First-principles data

| Formula | Space group | Case | Theory | Remark | Result | measured |
|---|---|---|---|---|---|---|
| CoCrAs2 | Pmn21 | (100) surface, 3.5 Å film | PBEsol+SOC | - | magnetic moment per atom 0.64 μB/atom | - |
| cesium molybdenum sulfide (CsMo3S3) | P6_3/m | (0001) surface, 4.4 Å thick film | HSE | - | computed energy gap 0.80 eV | - |
| potassium silver indium chloride (KAgInCl6) | C2 | - | PET-OMAD-S (machine-learned potential) | - | Hill shear modulus 5.71 GPa; E_Hill 15.20 GPa; Hill-averaged Poisson ratio 0.330; polycrystalline longitudinal sound velocity 2.720 km/s; polycrystalline transverse sound velocity 1.370 km/s; Debye temperature ΘD from the average sound velocity 149.3 K | - |
| MgNi4O8 | R-3m | S substituting for O (3-fold site), 1 in 16 | r²SCAN | not the ground state | total magnetization of the cell 3.999 Bohr magnetons; highest spin magnetic moment among all atomic sites 1.678 Bohr magnetons | - |
| SrY2O4 | Cmcm | - | HSE | - | computed widest band gap in the vicinity of the Fermi level 4.699 eV; computed ε(lowest unoccupied) − ε(highest occupied) 4.699 eV | SrY2O4 (Pnma): band gap 6.1 eV (vacuum-ultraviolet reflectance) |
| Cs2RbI3Br6 | C2/m | - | r²SCAN | doubtful | directionally averaged hole effective mass (harmonic mean) 1.416 m_0 | - |
| BaBePH(11-20) surface | P3m1 | 6.0 Å thick film | vdW-DF3-opt1 | - | IP 3.83 eV | - |
| calcium copper zinc germanide (Ca2Cu4ZnGe3) | P-4m2 | neutral vacancy on the germanium sublattice (5-fold site), cell size N_atoms = 30 | r²SCAN+rVV10 | - | density of states within about 0.4 eV of the Fermi energy 0.388 states/eV per atom | - |
| calcium copper oxide (CaCuO2) | P4/mmm | tungsten-on-calcium substitution, 1/8 substitution | r²SCAN+rVV10 | - | density of states within about 0.4 eV of the Fermi energy 0.304 states/eV per atom | - |
| palladium aluminum germanide (PdAl6Ge2) | P31m | neutral vacancy on the aluminum sublattice (12-fold site), vs. pure elements, 27 atoms/cell | GGA-PBEsol | - | E_form 0.39 eV | - |
| zirconium cobalt germanide (ZrCoGe) | Pnma | (010) surface, 7.8 Å thick film | WC | - | vacuum work function 4.02 eV | - |
| ordered Zr0.5Ti0.5MoSi2 | Pmm2 | neutral vacancy on the titanium sublattice, vs. pure elements, 32 atoms/cell | r²SCAN | - | E_form 2.74 eV | - |